Calculated properties

revPBE predicts that trigonal intermetallic NiAgIn (P3m1) has an enthalpy of formation of 0.05 eV per atom.
DFT-PBEsol gives orthorhombic SiO2 (C2221) (-4.5% biaxial strain in the (100) plane) a strain-induced change in total energy of 18.35 meV atom⁻¹ and an average in-plane stress (tensile positive) of -4.141 GPa.
DFT (LDA) gives rhombohedral InGaNAs (R3m) a cell volume per atom of 18.5 Å³/atom.
DFT (LDA) predicts that cubic lanthanum iron manganese oxide La2FeMnO6 (Fm-3m) has a C44 of 93.18 GPa and a maximum atom-resolved spin moment of 2.447 μB.
GFN1-xTB (tight binding) gives Ga3AlAs4 (P-4m2) (+2% biaxial strain in the (001) plane) (remark: without LO-TO splitting) a highest-frequency Γ mode without LO–TO splitting of 321 cm⁻¹.
PET-OMat-S (machine-learned potential) predicts that Ti2Ta2Co5Ni (P4mm) (-1% uniaxial strain along [001]) has a cell volume per atom of 13.2 Å³/atom.
PET-OMat-S (machine-learned potential) gives rhombohedral chromium manganese oxide CrMn3O6 (R3) (remark: without LO-TO splitting) a highest-frequency Γ mode without LO–TO splitting of 544 cm⁻¹.
DFT-PBE gives a sheet of Hf2Sn2TeS3Se4 (+1% biaxial strain in its plane) (remark: doubtful: the gap is so narrow that the bands may be inverted) an average electron effective mass of 0.81 mₑ.
DFT-PBEsol predicts that LiMg2Pt (Fm-3m) (remark: without LO-TO splitting) has a highest-frequency Γ mode without LO–TO splitting of 366 cm⁻¹.
Measurements on AgBr (Fm-3m) find a Poisson's ratio of 0.401 (isotropic-solid value), a longitudinal speed of sound of 3.06 km/s (low temperature, LA phonon velocity near zone centre) and a Debye temperature of 144 K. GFN1-xTB (tight binding) gives bromargyrite (AgBr) a VRH Poisson's ratio of 0.407, a speed of sound (longitudinal, polycrystalline) of 3.341 km/s, a polycrystalline transverse sound velocity of 1.322 km/s and an elastic-constant Debye temperature TD of 152.2 K.
When unstrained InAs (F-43m) is measured, the volume is 27.79 Å³/atom (diffraction). DFT-PBEsol gives wurtzite InAs (P63mc) (+1% biaxial strain in the (11-20) plane) a cell volume per atom of 28.6 Å³/atom.
r²SCAN+rVV10 gives trigonal In3GaSe2S2 (P3m1) (-3% biaxial strain in the (0001) plane, other dimensions held) (remark: without LO-TO splitting) a highest-frequency Γ mode without LO–TO splitting of 314 cm⁻¹.